r²SCAN predicts that lithium tetrachlorogallate [I-4] (pressurized to 1 GPa) has a volume of 24.1 Å^3/atom.
evGW0@PBEsol predicts that SrSn3Ti4O12 [Amm2] (pressurized to 16 GPa) has a calculated smallest valence-to-conduction band gap at the same k-point of 2.799 eV.
LDA predicts that LaBr3 [R-3] has a volume of 37.6 Å^3/atom. Measurements on LaBr3 (P63/m) find a volume of 30.98 Å³/atom (diffraction).
r²SCAN gives Ga2AlSb2As [C2221] a D_calc of 5.008 g/cm^3, a mean NN distance of 2.540 Å, a unit cell dimension a of 5.996 Å, a unit-cell edge length b of 17.90 Å, a c of 5.990 Å and a mean Sb-site bond distance (CN = 4) of 2.647 Å.